Calculated properties

Compound & Symmetry & Case & Theory & Remark & Result & experimental value \\
\hline
NiAs-type PtSn & P63/mmc & V substituting for Sn, 1 in 16 & r2SCAN meta-GGA & doubtful: the run may have ended in a false, metastable or unconverged electronic or spin state & lattice constant a 4.125 Å; lattice constant c 5.470 Å; mean distance from the doped site to its 6 nearest neighbours 2.719 Å; change in volume per atom -0.625 % & - \\
NbW$_3$ & No. 225 & - & r2SCAN meta-GGA & - & lattice constant a 6.390 Å & - \\
MnFe2Co & P-6m2 & - & DFT (PBEsol) & - & lattice constant a 2.440 Å; lattice constant c 7.764 Å; density 9.358 g/cm³; mean distance to the nearest neighbour 2.388 Å; shortest distance between two atoms 2.378 Å & - \\
BaIrP & P213 & B substituting for P, 1 in 8 & r2SCAN meta-GGA & - & lattice constant a 6.465 Å; mean distance from the doped site to its 3 nearest neighbours 2.139 Å; change in volume per atom -1.654 % & - \\
MoW$_6$Al & No. 12 & - & r2SCAN meta-GGA & - & lattice constant a 7.729 Å; lattice constant b 4.468 Å; lattice constant c 7.717 Å; density 16.21 g/cm³; mean distance to the nearest neighbour 2.703 Å; mean distance from Mo to its 8 nearest neighbours 2.711 Å & - \\
Mg$_2$GeSi$_2$O$_8$ & No. 12 & - & r2SCAN meta-GGA & - & lattice constant a 12.12 Å; lattice constant b 2.945 Å; lattice constant c 9.327 Å; density 3.743 g/cm³; mean distance to the nearest neighbour 1.709 Å; β of the conventional cell 125.5 ° & - \\
MgSiO$_3$ perovskite & - & As$_{\mathrm{O}}$ (4-fold site), 1 out of 24 & HSE06 hybrid DFT & - & lattice constant a 4.959 Å; lattice constant b 7.186 Å; lattice constant c 4.826 Å; mean distance from the doped site to its 4 nearest neighbours 2.294 Å; change in volume per atom 6.402 % & - \\
LiCN & Pnma & - & DFT (PBEsol) & - & lattice constant a 8.674 Å; lattice constant b 3.656 Å; lattice constant c 6.581 Å; density 1.049 g/cm³; mean distance to the nearest neighbour 1.466 Å; mean distance from Li to its 4 nearest neighbours 2.108 Å & a = 8.73, b = 3.73, c = 6.52 Å (diffraction, on the paper's own axes), density = 1.0755 g/cm³ (orthorhombic) \\
awaruite (Ni$_3$Fe) & - & Ru$_{\mathrm{Ni}}$, 1 out of 24 & DFT (PBEsol) & - & lattice constant a 3.500 Å; mean distance from the doped site to its 12 nearest neighbours 2.503 Å; change in volume per atom 0.995 % & - \\
TiRu$_2$Ni$_3$Al$_4$ & - & (110) thin film, around 8 Å in thickness & DFT (PBEsol) & - & lattice constant a 4.218 Å; lattice constant b 14.21 Å; mean distance to the nearest neighbour 2.468 Å; height between the outermost atoms 6.606 Å & - \\
In$_5$AlAs$_6$ & No. 146 & - & r2SCAN meta-GGA & - & lattice constant a 7.370 Å; lattice constant c 20.99 Å & - \\
InGa6As7 & Cm & Te substituting for As (site 5 of 7), 1 in 21 & r2SCAN meta-GGA & - & lattice constant a 7.090 Å; lattice constant b 4.101 Å; lattice constant c 23.30 Å; mean distance from the doped site to its 4 nearest neighbours 2.713 Å; change in volume per atom 2.345 % & - \\
SiO$_2$ & No. 19 & Be$_{\mathrm{Si}}$ (site 2 of 2), 6.25% Be-doped & r2SCAN meta-GGA & - & lattice constant a 6.950 Å; lattice constant b 6.966 Å; lattice constant c 7.165 Å; mean distance from the doped site to its 4 nearest neighbours 1.587 Å; change in volume per atom 0.798 % & - \\
MgBi$_2$ & No. 12 & - & r2SCAN meta-GGA & - & lattice constant a 11.49 Å; lattice constant b 3.456 Å; lattice constant c 9.918 Å & - \\
TaMoCo5Pt & Amm2 & Nb substituting for Ta, 1 in 4 & r2SCAN meta-GGA & - & lattice constant a 4.236 Å; lattice constant b 5.261 Å; lattice constant c 8.907 Å; mean distance from the doped site to its 12 nearest neighbours 2.616 Å; change in volume per atom 0.052 % & - \\
SrMg$_2$InGe & No. 107 & - & r2SCAN meta-GGA & - & lattice constant a 4.578 Å; lattice constant c 12.16 Å; density 4.217 g/cm³; mean distance to the nearest neighbour 2.889 Å; shortest distance between two atoms 2.699 Å & - \\
AcOCl & No. 129 & - & HSE06 hybrid DFT & - & lattice constant a 4.248 Å; lattice constant c 7.127 Å; density 7.190 g/cm³; mean distance to the nearest neighbour 2.726 Å; shortest distance between two atoms 2.469 Å & a = 4.24, c = 7.07 Å (PbFCl type, X-ray diffraction), density = 7.23 g/cm³ (298 K) \\
Pb$_5$S$_2$Se$_3$ & No. 12 & In$_{\mathrm{Pb}}$ (next to 6 Se), 1 out of 15 & DFT (PBEsol) & - & lattice constant a 7.349 Å; lattice constant b 4.252 Å; lattice constant c 17.47 Å; mean distance from the doped site to its 6 nearest neighbours 2.915 Å; change in volume per atom -1.020 % & - \\
Zr$_5$C$_2$N$_3$ & No. 139 & - & r2SCAN meta-GGA & - & lattice constant a 3.279 Å; lattice constant c 23.21 Å & - \\
TiCu$_2$Al & No. 225 & Pd$_{\mathrm{Cu}}$, 1 out of 16 & r2SCAN meta-GGA & - & lattice constant a 5.999 Å; mean distance from the doped site to its 8 nearest neighbours 2.643 Å; change in volume per atom 0.795 % & - \\
InPb$_2$I$_5$ & No. 69 & - & HSE06 hybrid DFT & - & lattice constant a 12.68 Å; lattice constant b 12.69 Å; lattice constant c 15.52 Å & - \\
PbB$_2$O$_3$F$_2$ & No. 157 & - & r²SCAN+rVV10 & - & lattice constant a 4.511 Å; lattice constant c 4.626 Å & - \\
CaTi2O4 & Cmcm & Li substituting for Ti, 1 in 12 & r2SCAN meta-GGA & - & lattice constant a 3.048 Å; lattice constant b 9.708 Å; lattice constant c 10.03 Å; mean distance from the doped site to its 6 nearest neighbours 2.106 Å; change in volume per atom -0.774 % & - \\
MgZrCo$_4$ & No. 216 & Al$_{\mathrm{Mg}}$, 1 out of 4 & r2SCAN meta-GGA & - & lattice constant a 6.851 Å; mean distance from the doped site to its 16 nearest neighbours 2.848 Å; change in volume per atom -0.832 % & - \\